Calculated properties

compound  symmetry  case  functional  result  measured
LiGe3SbTe5  R3m  -  HSE06+D3  V/N 25.6 Å^3/atom  -
ZnZrNb2O8(0 1 0) surface  C2/c, no. 15  -  r²SCAN  ionization potential (IP) 7.74 eV  -
antiperovskite Y3TlC  Pm-3m  (100) surface  r²SCAN  surface energy σ 1.24 J m⁻²  -
ZnTeO3  Pbca, no. 61  -  r²SCAN  V/N 14.4 Å^3/atom  volume 14.46 Å³/atom (diffraction)
Mg2CdTe3  Cc, no. 9  temperature: 300, grain: 20  Boltzmann equation in r2SCAN+rVV10  directionally averaged lattice thermal conductivity κL at room temperature from the r2SCAN phonon BTE 4.53 W/m·K; 300 K lattice thermal conductivity (LTC) in the lowest-κ direction from r2SCAN Boltzmann transport calculations 4.29 W/m·K; max/min LTC anisotropy at room temperature (DFT-r2SCAN + BTE) 1.11; mean relative phonon linewidth at room temperature (BTE, r2SCAN) 1.20 %; average lattice thermal conductivity at room temperature for a grain size of 20 nm (r2SCAN+rVV10) 1.11 W/m·K  -
Th3P4-type La3S4  -  -  linear response in PBEsol  dimensionless e-ph coupling constant 1.19  -
Mn13Fe2(0 0 1) surface  P-1, no. 2  -  r²SCAN  WF 4.31 eV  -
Y3Pd2  R-3, no. 148  -  r²SCAN  unscreened plasma frequency ωp from the r²SCAN functional 1.89 eV; 300 K resistivity of 8-nm-wide square nanowires calculated with the r²SCAN functional 213.7 uOhm cm; phonon contribution to the resistivity at 77 K (Ziman formula, r2SCAN meta-GGA) 51.06 uOhm cm; Drude relaxation time at room temperature (r2SCAN) 5.8 fs; phonon-limited (1/ρ)(dρ/dT) at room temperature from r2SCAN 0.342 % per K; r2SCAN electrical resistivity anisotropy ratio (max/min) 1.39  -
SrLu2Se4  Pnma, no. 62  -  r2SCAN+rVV10, averaged at 300 K  average hole effective mass 0.65 m_0  -
HfVO4  P2/c, no. 13  temperature: 300  r2SCAN+U  relative weight of four-phonon processes in the scattering of heat-conducting phonons at room temperature (r2SCAN+U Boltzmann transport) 3.8 %; mean free path at which the normalized cumulative κph reaches 0.5 at room temperature in r²SCAN+U BTE calculations 40.4 nm  -
Tm3InN(2 1 1) surface  Pm-3m, no. 221  -  r²SCAN  surface energy σ 1.54 J m⁻²  -
NbRhSi(2 1 0) surface  Pnma, no. 62  -  r²SCAN  WF 4.63 eV  -